First-principles data

Measurements on unstrained ZrS3 (P21/m) find a hole mass of 0.49 m_e (along a, nano-ARPES). When monoclinic ZrS3 (P21/m) (uniaxial [001] strain of -2.25%, laterally clamped) is calculated with r2SCAN+rVV10, the directional harmonic mean hole mass ⟨1/m_h*⟩⁻¹ is 0.716 m_e.